Simulation summary

compound; space group; case; method; result; observed
yttrium orthoaluminate (YAlO3); Pnma; -; HSE; "a-axis length 5.328 angstrom; b-axis lattice constant 7.360 angstrom; unit-cell edge length c 5.166 angstrom"; a = 5.329, b = 7.37, c = 5.178 Å (single crystal, single-crystal X-ray diffraction, on the paper's own axes)
tellurium (Te); P3_121; Be_Te center, 5.56% Be; r²SCAN; "a-axis length 4.519 angstrom; unit-cell edge length c 5.731 angstrom; mean distance between the dopant and its 2 nearest neighbours 2.448 angstrom; relative change in volume per atom -7.612 %"; -
ordered GaP0.5Sb0.5; P3m1; -; r²SCAN; "a-axis length 4.089 angstrom; unit-cell edge length c 13.48 angstrom"; -
YNb2O6; C2/m; -; r²SCAN; "a-axis length 10.12 angstrom; b-axis lattice constant 3.833 angstrom; unit-cell edge length c 7.092 angstrom; ρ 5.035 g/cm3; mean NN distance 1.950 angstrom; conventional unit-cell parameter β 117.2 degrees"; -
PdAl; P2_13; Na_Pd center, 1 in 16; r²SCAN; "a-axis length 4.892 angstrom; mean distance between the dopant and its 13 nearest neighbours 2.859 angstrom; relative change in volume per atom 1.703 %"; -
YCuSe2; P2_1/c; -; r²SCAN; "a-axis length 6.623 angstrom; b-axis lattice constant 7.290 angstrom; unit-cell edge length c 7.053 angstrom"; -
MoRhCo2; P3m1; -; r²SCAN; "a-axis length 2.669 angstrom; unit-cell edge length c 8.403 angstrom; ρ 10.15 g/cm3; mean NN distance 2.531 angstrom; minimum nearest-neighbour distance 2.409 angstrom"; -
selenium dioxide (SeO2); Pmc2_1; -; HSE06+D3; "a-axis length 5.070 angstrom; b-axis lattice constant 4.507 angstrom; unit-cell edge length c 7.785 angstrom"; -
R-Nb2O5; C2/m; -; HSE; "a-axis length 12.83 angstrom; b-axis lattice constant 3.814 angstrom; unit-cell edge length c 3.977 angstrom"; -
Ag2Ga2Se3Te; C2; -; r²SCAN; "a-axis length 12.71 angstrom; b-axis lattice constant 6.048 angstrom; unit-cell edge length c 6.173 angstrom"; -
clausthalite (lead selenide); -; Na_Pb center, 6.25% Na; r²SCAN; "a-axis length 6.147 angstrom; mean distance between the dopant and its 6 nearest neighbours 3.057 angstrom; relative change in volume per atom -1.502 %"; -
Sc3Pd7; P-1; Cd_Pd center (site 4 of 4), 1 in 21; GGA-PBEsol; "a-axis length 4.047 angstrom; b-axis lattice constant 5.562 angstrom; unit-cell edge length c 7.553 angstrom; mean distance between the dopant and its 12 nearest neighbours 2.847 angstrom; relative change in volume per atom 1.026 %"; -
ordered Sn0.375Si0.625; P3m1; Al_Sn center (next to 3 Si and 1 Sn), 8.33% Al; r²SCAN; "a-axis length 4.065 angstrom; unit-cell edge length c 13.83 angstrom; mean distance between the dopant and its 4 nearest neighbours 2.473 angstrom; relative change in volume per atom -1.274 %"; -
Ta4NbV3C8; Pmm2; -; r²SCAN; "a-axis length 3.094 angstrom; b-axis lattice constant 8.728 angstrom; unit-cell edge length c 6.169 angstrom"; -
Ba2Ir3O9; I23; F substituting for O (site 1 of 2), 1 in 18; r²SCAN; "a-axis length 9.448 angstrom; mean distance between the dopant and its 2 nearest neighbours 2.184 angstrom; relative change in volume per atom -0.124 %"; -
FeRh2S4; I4_1/amd; -; GGA-PBEsol; "a-axis length 6.713 angstrom; unit-cell edge length c 9.531 angstrom"; -
BiInTe3; P-1; -; r2SCAN+D3(BJ); "a-axis length 4.389 angstrom; b-axis lattice constant 8.660 angstrom; unit-cell edge length c 10.89 angstrom"; -
Ba4PdCuZn2; P-6m2; Au substituting for Pd, 1 in 4; r²SCAN; "a-axis length 4.551 angstrom; unit-cell edge length c 17.13 angstrom; mean distance between the dopant and its 3 nearest neighbours 2.687 angstrom; relative change in volume per atom 0.353 %"; -
orthorhombic ZnSiN2; Pna21; Ni substituting for Zn, 1 in 8; HSE; "a-axis length 5.226 angstrom; b-axis lattice constant 6.290 angstrom; unit-cell edge length c 5.005 angstrom; mean distance between the dopant and its 4 nearest neighbours 2.043 angstrom; relative change in volume per atom -0.124 %"; -
La3ScO6; Amm2; -; HSE; "a-axis length 3.892 angstrom; b-axis lattice constant 9.420 angstrom; unit-cell edge length c 8.515 angstrom"; -
güggenite (MgCu2O3); -; -; r²SCAN; "a-axis length 4.017 angstrom; b-axis lattice constant 9.358 angstrom; unit-cell edge length c 3.179 angstrom"; a = 4, b = 9.35, c = 3.19 Å (diffraction, on the paper's own axes)
SrPtGa; P-6m2; -; r²SCAN; "a-axis length 4.313 angstrom; unit-cell edge length c 4.522 angstrom"; -
SrLa3Al8; P3m1; Si_Al center (site 1 of 4), 1 in 24; r²SCAN; "a-axis length 5.732 angstrom; unit-cell edge length c 9.523 angstrom; mean distance between the dopant and its 6 nearest neighbours 2.903 angstrom; relative change in volume per atom -0.504 %"; -
niobium diarsenide (NbAs2); C2/m; -; r²SCAN; "a-axis length 9.375 angstrom; b-axis lattice constant 3.420 angstrom; unit-cell edge length c 7.837 angstrom"; a = 9.356, b = 3.382, c = 7.797 Å (powder XRD, on the paper's own axes)
TaIrSi; Pnma; Ag_Ta center, 25% Ag; r²SCAN; "a-axis length 6.378 angstrom; b-axis lattice constant 3.854 angstrom; unit-cell edge length c 7.249 angstrom; mean distance between the dopant and its 15 nearest neighbours 2.968 angstrom; relative change in volume per atom 1.220 %"; -
CoNiCuAl; F-43m; -; r²SCAN; a-axis length 5.628 angstrom; -
dititanium carbide (Ti2C); Pnma; -; r²SCAN; "a-axis length 10.12 angstrom; b-axis lattice constant 3.131 angstrom; unit-cell edge length c 5.016 angstrom; ρ 4.504 g/cm3; mean NN distance 2.101 angstrom; minimum nearest-neighbour distance 2.099 angstrom"; -
ZrIr3Ge4; Pm; -; r²SCAN; "a-axis length 5.707 angstrom; b-axis lattice constant 3.816 angstrom; unit-cell edge length c 6.173 angstrom; ρ 11.84 g/cm3; mean NN distance 2.507 angstrom; avg. distance from Zr to its 10 NNs 2.830 angstrom"; -
rock-salt indium phosphide; Fm-3m; Pt_In center, 1 in 16; r²SCAN; "a-axis length 5.469 angstrom; mean distance between the dopant and its 6 nearest neighbours 2.465 angstrom; relative change in volume per atom -1.240 %"; -
Bi2AsTe; R-3m; -; r²SCAN; "a-axis length 4.513 angstrom; unit-cell edge length c 20.50 angstrom"; -
Ti5Al2C3; R-3m; Pd_Al center, 1 in 8; r²SCAN; "a-axis length 3.058 angstrom; unit-cell edge length c 48.57 angstrom; mean distance between the dopant and its 12 nearest neighbours 2.970 angstrom; relative change in volume per atom -0.274 %"; -
Cd2Sn2Se3Te; P4mm; -; r²SCAN; "a-axis length 4.217 angstrom; unit-cell edge length c 11.93 angstrom; ρ 6.470 g/cm3; mean NN distance 2.858 angstrom; avg. distance from Se to its 6 NNs 2.976 angstrom"; -